Within r2SCAN+U, Magnéli phase Ti7O13 is found to have a volume of 11 Å³/atom. As measured, it has a volume of 10.52 Å³/atom (diffraction).
Within r2SCAN+rVV10, Nb2Te2S (P2_1/m) is found to have a volume of 25 Å³/atom.